According to r²SCAN+SOC, the (110) face of antifluorite dirubidium oxide (19.0 Å thin film) has an electron affinity of 0.96 eV.
According to HSE, the (100) face of tetragonal Ga2MgSiN4 (space group I-42m) (9.1 Å thin film) has an electron affinity of 5.60 eV.
At the TM level, the (100) face of tetragonal BPSe4 (space group I-4) (8.4 Å thin film) shows an electron affinity of 5.19 eV.
According to r²SCAN+D3(BJ), a sheet of monoclinic ZrTeS4 (space group P2/m) (3 monolayers) has an electron affinity of 4.83 eV.
At the HSE level, the (010) face of monoclinic IrSbP (space group P2_1/c) (12.3 Å thin film) shows an electron affinity of 4.64 eV.
According to EV93, a sheet of W2Mo3S6Se4 (space group Cm) (2 layers) has an electron affinity of 3.57 eV.
According to r²SCAN+SOC, the (10-10) face of trigonal SnCa2Te3 (space group P-3m1) (11.6 Å thin film) has an electron affinity of 2.66 eV.
According to HSE, the (010) face of monoclinic Mg6SSe5 (space group C2/m) (11.5 Å thin film) has an electron affinity of 3.43 eV.
According to DFT-LDA, the (100) face of monoclinic Sn2CaK2S4 (space group C2/m) (19.5 Å thin film) has an electron affinity of 3.26 eV.
According to GGA-PBEsol, the (100) surface of FrGaSSe (space group P-1) (16.6 Å film) has an electron affinity of 2.91 eV.
According to HSE06+D3, a sheet of monoclinic ZrHfS3Se (space group C2/m) (2 monolayers) has an electron affinity of 5.06 eV.
At the SG4 level, the (010) face of double perovskite YSr2SbO6 (5.9 Å thin film) shows an electron affinity of 2.31 eV.
According to optPBE-vdW, the (100) surface of Ag2AlBO4 (space group I-4) (4.8 Å film) has an electron affinity of 3.65 eV.
At the GGA-PBEsol level, the (010) face of monoclinic GaInSe3 (space group Cc) (6.0 Å thin film) shows an electron affinity of 4.40 eV.
At the HLE17 level, the (110) face of orthorhombic BiNbO4 (bismuth orthoniobate) (space group Cmc2_1) (11.3 Å thin film) shows an electron affinity of 5.10 eV.
According to DFT-LDA, the (11-20) face of rhombohedral CsHSe (space group R3m) (14.0 Å thin film) has an electron affinity of 1.69 eV.
At the GGA-PBEsol level, the (110) face of tetragonal SnSe (tin(II) selenide) (space group I4/mmm) (6.0 Å thin film) shows an electron affinity of 4.00 eV. As measured, SnSe (orthorhombic (GeS-type, Pnma)) has an electron affinity of 4.03 eV ((100) face, photoemission plus optical absorption).
At the HSE level, the (001) surface of cotunnite PbCl2 (space group Pnma) (10.0 Å film) shows an electron affinity of 4.02 eV.
At the HSE level, a sheet of monoclinic Ni2MnS6 (space group C2/m) (1-layer-thick film) shows an electron affinity of 5.20 eV.
At the DFT-LDA level, the (11-20) face of hexagonal Zn2Ca2SiGe (space group P-6m2) (4.2 Å thin film) shows an electron affinity of 3.45 eV.
According to HSE, the (100) surface of Cs2IrCl4Br2 (space group I4/mmm) (11.1 Å film) (remark: doubtful) has an electron affinity of 6.12 eV.
At the TASK level, the (100) face of tetragonal Ga2In2BAs5 (space group I-4m2) (4.0 Å thin film) shows an electron affinity of 3.72 eV.
According to DFT-LDA, the (100) face of tetragonal CaSrTe4 (space group P4/nbm) (3.4 Å thin film) has an electron affinity of 4.01 eV.
At the rVV10 level, a sheet of Sn2SSe3 (space group Cm) (1 layer) (remark: doubtful) shows an electron affinity of 5.47 eV.
At the r²SCAN+D3(BJ) level, a sheet of HfPt4S4Se6 (space group Cm) (2 layers) (remark: doubtful) shows an electron affinity of 4.88 eV.
At the r²SCAN level, the (010) surface of K2W2O7 (space group P21/c) (6.9 Å film) shows an electron affinity of 3.11 eV.
At the HSE level, the (10-10) face of rhombohedral CdPb3S2Se2 (space group R-3m) (6.0 Å thin film) shows an electron affinity of 4.25 eV.
At the rVV10 level, a sheet of monoclinic SnI2 (stannous iodide) (space group C2/m) (1-layer-thick film) shows an electron affinity of 4.03 eV.
According to DFT-LDA, the (100) face of tetragonal TaZrAlO6 (space group P4_2nm) (4.7 Å thin film) has an electron affinity of 4.21 eV.
According to HSE, the (11-20) surface of Li2ZrF6 (space group P-31m) (5.0 Å film) has an electron affinity of 1.46 eV.
According to HSE, the (110) surface of In2PSb (space group I-42d) (8.8 Å film) has an electron affinity of 3.66 eV.
According to HSE, the (11-20) face of hexagonal BiK2Rb (space group P-6m2) (6.2 Å thin film) has an electron affinity of 1.73 eV.